DFT results

beta-Zr2N2S was studied in HSE06 hybrid DFT, where its theoretical direct gap Eg^dir equals 2.64 eV and its theoretical band gap including spin-orbit coupling equals 1.43 eV. As measured, Zr2N2S (P63/mmc) has an optical gap of 2.9 eV (film, nanostructure, 99 nm, ellipsometry).
Within r²SCAN+rVV10, CuGeAsS (space group Pca21) is found to have an E_form of -0.24 eV per atom.
tetragonal Ga2Fe3Si2 (space group I4/mmm, no. 139) was studied in r2SCAN meta-GGA, where its V/N equals 11.8 A^3/atom.
Within r²SCAN+U, rhombohedral FeNi2SbO6 (space group R3, no. 146) is found to have a magnetic moment per atom of 0.00 μ_B/atom.
Within r2SCAN meta-GGA, the rhombohedral IrNi3Sc2 (11-23) surface (space group R-3m, no. 166) (no spin) is found to have a surface formation energy of 2.11 J m-2.
Within r²SCAN+rVV10, tetragonal W2ThSi2C (space group P4/mmm, no. 123) is found to have a ρ of 11.62 g/cm³, an energy relative to competing phases of -29 meV per atom, a cohesion energy of 7.20 eV per atom and a density of states at the Fermi level of 0.39 per eV per atom.
A neutral Se monovacancy in trigonal Cu2SrGeSe4 (space group P3121, no. 152) (Se-rich) was studied in r2SCAN meta-GGA, where its defect formation energy equals 1.90 eV.
Within r2SCAN meta-GGA, the eta-Cr3Nb3C (110) surface (no spin) is found to have a surface formation energy of 3.08 J m-2.
Bi12GeO20 (space group I23) was studied in HSE06 with spin-orbit coupling, where its ΔEg (smallest vertical gap minus band gap, HSE06 with SOC) equals 0.26 eV and its SOC-induced band gap narrowing (HSE06) equals 0.35 eV.
Within r2SCAN meta-GGA, hexagonal Ta31MnLi32O64 (space group P-6m2, no. 187) is found to have an E_form of -2.57 eV per atom.
Within DD-r²SCANH with spin-orbit coupling, chalcopyrite copper aluminum ditelluride is found to have an excess of the smallest direct bandgap over the fundamental bandgap at the DD-r2SCANH level of 0.00 eV.
Within HSE06 hybrid DFT, La9Al5S21 (space group P63) is found to have a ρ of 4.19 g/cm³ and an energy relative to competing phases of -8 meV per atom.
monoclinic WIn24As7Te24 (space group Cm, no. 8) was studied in r²SCAN+rVV10, where its ρ equals 5.86 g/cm³, its energy relative to competing phases equals 88 meV per atom and its cohesion energy equals 3.05 eV per atom.
La7Cu16NiO32 (space group P1) was studied in r²SCANh, where its ρ equals 6.48 g/cm³ and its energy relative to competing phases equals 32 meV per atom.
the rhombohedral ThPr (01-12) surface (space group R-3m, no. 166) was studied in r2SCAN meta-GGA, where its work function φ equals 3.20 eV.
Within r2SCAN meta-GGA, rhombohedral SnSrBa3O6 (space group R-3c, no. 167) is found to have a magnetic moment per atom of 0.00 μ_B/atom.